First-principles data

ScHf3C4 [Pm-3m] by DFT (r2SCAN) => theoretical density 10.44 g/cm³, formation energy with respect to competing phases 49 meV/atom, cohesion energy 7.61 eV per atom, electronic DOS g(EF) 0.27 per eV per atom
RaBeSiS4 [I-4] by time-dependent r2SCAN => energy of the dominant peak in the electron energy-loss spectrum from time-dependent DFT 22.0 eV
2H-moly disulfide [P63/mmc] by r2SCAN+rVV10 => theoretical density 4.86 g/cm³, formation energy with respect to competing phases 5 meV/atom, cohesion energy 5.04 eV per atom [experiment: density = 4.9 g/cm³ (given as specific gravity), cohesive energy = 5.18 eV per atom]
Al4Si3O12 [I-43d] by hybrid DFT (HSE06) => E_form -2.7 eV per atom
LiMoN2 [P63/mmc], (10-11) face by DFT (r2SCAN) => surface formation energy 1.1 J m⁻²
Ga2SnV4O10F2 [Cm] by r2SCAN+U => E_form -2.4 eV per atom
YTiRuO6 [Pna21] by DFT (r2SCAN) => E_form -2.7 eV per atom
CdSe [P42/mnm] by hybrid DFT (HSE06) => average volume per atom 30 Å³/atom [experiment: CdSe (P63mc): volume = 28.05 Å³/atom (diffraction)]
Zr7MnCo12CuSn7 [F-43m] by DFT (r2SCAN) => average volume per atom 16 Å³/atom
Pb2TiSnO6 [R3] by DFT (r2SCAN) => theoretical density 8.65 g/cm³, cohesion energy 5.11 eV per atom
TaW6 [R-3m] by r2SCAN+D4 => magnetization M 0.0 μ_B/atom
MgGaB6 [Cmce] by hybrid DFT (HSE06) => computed bandgap 1.5 eV